According to PBEsol, Mg2Cd2ZnSe5 (Imm2, orthorhombic) (in the unit cell of Mg2Cd2ZnS5) has a calculated band gap of 1.71 eV.
At the WC level, NiBi2 (C2/m, monoclinic) (at 1 GPa) shows a calculated band gap of 0.00 eV.
According to RS-DDH, high-pressure rhombohedral KO3Cl has a calculated band gap of 8.95 eV. When KO3Cl (P21/m) is measured, the band gap is 8.0 eV (reflection and photoemission yield spectra).
At the PBE0 level, cesium silver bismuth chloride double perovskite (Fm-3m, cubic) (-2.4% equibiaxial strain in (001), other strain components zero) shows a calculated band gap of 3.37 eV. In the lab, unstrained Cs2AgBiCl6 (elpasolite (double perovskite), Fm-3m) shows a band gap of 2.77 eV (powder, indirect).
At the HSE06 level, MgCuN (P42/mmc, tetragonal) shows a calculated band gap of 0.77 eV.
At the DSH level, CsRb3I8 (Cm, monoclinic) shows a calculated band gap of 2.10 eV.
According to HSE06, MgSe2 (Pnnm, orthorhombic) has a calculated band gap of 2.07 eV.
At the r2SCAN-L level, PtPd2Au (P4/mmm, tetragonal) shows a calculated band gap of 0.00 eV.